monoclinic ordered PtGe0.25Si0.75 [#6], (001) biaxial strain, ε = -1% | PET-OMAD-S (machine-learned potential) | average volume per atom 15.0 Å³ per atom
rhombohedral B2NP [#160], (0001) biaxial strain, ε = +1% | PET-MAD-S 1.6 (machine-learned potential) | average volume per atom 9.0 Å³ per atom
orthorhombic MoHfSi4 [#67] | PBEsol | average volume per atom 14.5 Å³ per atom
trigonal ordered In0.75Ga0.25Te0.5Se0.5 [#156], (0001) biaxial strain, ε = -3.6% | r2SCAN+rVV10 | average volume per atom 29.7 Å³ per atom
orthorhombic SnZr4Hf3 [#25], +3% uniaxial deformation along [001] | PBE | average volume per atom 23.1 Å³ per atom
rhombohedral PbSiAs2 [#160] | PBEsol | average volume per atom 26.6 Å³ per atom
TaWC2 [P3m1] | PBEsol | average volume per atom 13.1 Å³ per atom
Ruddlesden-Popper SnBa2O4, (110) biaxial strain, ε = -3% | MACE-MPA-0 (machine-learned potential) | average volume per atom 16.4 Å³ per atom; vs expt.: unstrained SnBa2O4 (I4/mmm): volume 16.17 Å³/atom (diffraction)